a search for surface states (r2SCAN) run on perovskite BiInO3 (#33) (remark: may differ on a face or cut of like energy; a learned potential puts a cut that couldn't be used 0.13 J/m² lower) finished: calculated in-gap extent of unoccupied surface states below the bulk CBM = 0.44 eV, calculated energy by which filled surface states extend into the bandgap = 0.02 eV, calculated part of the energy gap Eg taken up by surface states = 0.46 eV
r2SCAN meta-GGA run on lanthanum indium oxide La2InO2 (#139), (103)-oriented surface finished: ionization potential (IP) = 2.9 eV
r2SCAN+rVV10 run on ScZr2In intermetallic (#123) finished: bulk modulus K = 87 GPa
r2SCAN meta-GGA run on Nd(OH)2Cl (#11) finished: rigidity modulus = 31 GPa, modulus of elasticity in tension = 79 GPa
DD-r2SCANH with spin-orbit coupling run on barium copper cadmium sulfide Ba2Cu2Cd2S5 (#12) finished: calculated energy band gap = 1.9 eV; vs experiment: band gap 2.21 eV (UV-vis diffuse reflectance)
the study of a defect (r2SCAN+rVV10, against HSE06's band edges, with one trapped carrier's self-interaction removed) run on lithium zinc oxide Li6ZnO4 (#137), Li vacancy finished: E_form (mid-gap Fermi level, growth conditions favoring the defect) = -0.10 eV
r2SCANh run on Ba8CuZn7As8F8 (#119) finished: D_calc = 5.78 g/cc, energy above the lowest-energy combination of other phases = 11 meV per atom
r2SCAN+rVV10 run on Cu16Mg7TiSn8Te32 (I-42m) (remark: the magnetic order is undecided) finished: net magnetic moment μ = 0.0 μ_B/atom